Simulation summary

compound; space group; system; lab value; theory; result
Rb2IBr; R-3m; -; -; DFT-HSE06; theoretical band gap 4.88 eV
MgV4O5; C2/m; -; -; r²SCAN+U; mean atomic volume 10.0 Å³/atom
B2O3; Ccc2; -; -; DFT-r2SCAN; magnetic moment per atom 0.00 μ_B/atom
CeRhZn; Pnma; -; -; DFT-r2SCAN; theoretical band gap 0.00 eV
antifluorite Li2Se; -; -; -; DFT-r2SCAN; compression modulus 35 GPa
Pb3I5Cl; P2/m; -; -; DFT-PBE; "crystallographic density Dx 3.96 g/cm^3; energy relative to competing phases 11 meV atom⁻¹; energy of cohesion 2.62 eV atom⁻¹"
CeIr2B2; Fddd; -; -; PBEsol with Hubbard-I f levels; theoretical Hubbard-I band gap, where it vanishes or is determined by a 4f level 0.0 eV
LiMg2PCl2; P-3m1; -; -; r²SCAN+rVV10; E_form -1.56 eV atom⁻¹
K2PtBr6; P2_1/c; -; K2PtBr6 (Fm-3m): formation enthalpy -1040 kJ/mol (single crystal, 298 K); HSEsol; E_form -1.13 eV atom⁻¹
SrCaMnAlO5; Cm; -; -; r²SCAN+U+rVV10; mean atomic volume 12.4 Å³/atom
RbNiFeF6; Imma; -; -; r²SCAN+U; mean atomic volume 15.2 Å³/atom
B4CN4; Cm; -; -; DFT-PBE; magnetic moment per atom 0.00 μ_B/atom
MgV2O6; C2/c; -; -; DFT-PBEsol; crystallographic density Dx 3.02 g/cm^3
Hf2Se; P6_3/mmc; -; -; DFT-r2SCAN; magnetic moment per atom 0.00 μ_B/atom
CdGa4Sb4Te; Cm; -; -; r²SCAN+rVV10; "crystallographic density Dx 5.64 g/cm^3; energy relative to competing phases 31 meV atom⁻¹; energy of cohesion 2.95 eV atom⁻¹"
L12 TaCo3; Pm-3m; NM calculation; TaCo3 (α, Cu3Au type, Pm-3m): density 12.25 g/cm³ (X-ray density, metastable phase, X-ray diffraction); DFT-r2SCAN; "crystallographic density Dx 12.73 g/cm^3; energy of cohesion 5.59 eV atom⁻¹; DOS(EF) 0.62 per eV per atom"
Gd3Mg5Tl4; P2/m; -; -; DFT (LDA); "crystallographic density Dx 8.30 g/cm^3; DOS(EF) 0.58 per eV per atom"
Pd3PbBiS2; R-3m; compare: mixture; -; DFT-PBE; "V_atom (PBE) 21.75 Å³/atom; formation energy ΔEf at the Perdew–Burke–Ernzerhof level -0.377 eV atom⁻¹"
Fe3Co2RhSi2; P-4m2; -; -; DFT-r2SCAN; magnetic moment per atom 1.38 μ_B/atom
ScMg2Cu; P4/nmm; -; -; DFT-r2SCAN; mean atomic volume 19.1 Å³/atom
IrO(OH); Pmn2_1; -; -; DFT-r2SCAN; theoretical band gap 1.78 eV
Rb2KAlAs2; Ibam; -; -; r²SCAN+rVV10; mean atomic volume 31.9 Å³/atom
RbKCN2; P-3m1; -; -; DFT-HSE06; theoretical direct band gap 3.67 eV
2H-PbI2; -; -; volume 41.79 Å³/atom (diffraction); HSEsol; mean atomic volume 42.7 Å³/atom
Rb3OI; P63/mmc; -; -; DFT-PBE; mean atomic volume 39.2 Å³/atom
BaMn2SbAs; I4mm; -; -; DFT-r2SCAN; "site magnetic moment (max.) 4.00 μB; μ0M 0.00 T; ferromagnetic stabilization energy relative to the lowest competing magnetic order -364 meV per magnetic atom"
LaCu3Fe4O12; Im-3; -; -; DFT-r2SCAN; magnetic moment per atom 0.70 μ_B/atom
RuB2-type OsB2; -; -; band gap 0 eV (a metal, no gap); DFT-r2SCAN; theoretical band gap 0.00 eV
CuCoMnF6; P4_2nm; -; -; r²SCAN+U; theoretical band gap 0.54 eV
UCo4B4; P4_2/nmc; NM calculation; -; DFT-r2SCAN; compression modulus 273 GPa
TiAl8; I4/mmm; -; -; DFT-PBE; "crystallographic density Dx 2.97 g/cm^3; energy relative to competing phases 82 meV atom⁻¹; energy of cohesion 3.73 eV atom⁻¹; DOS(EF) 0.61 per eV per atom"
BaBiSb; P2_1/m; -; -; DFT-r2SCAN; magnetic moment per atom 0.00 μ_B/atom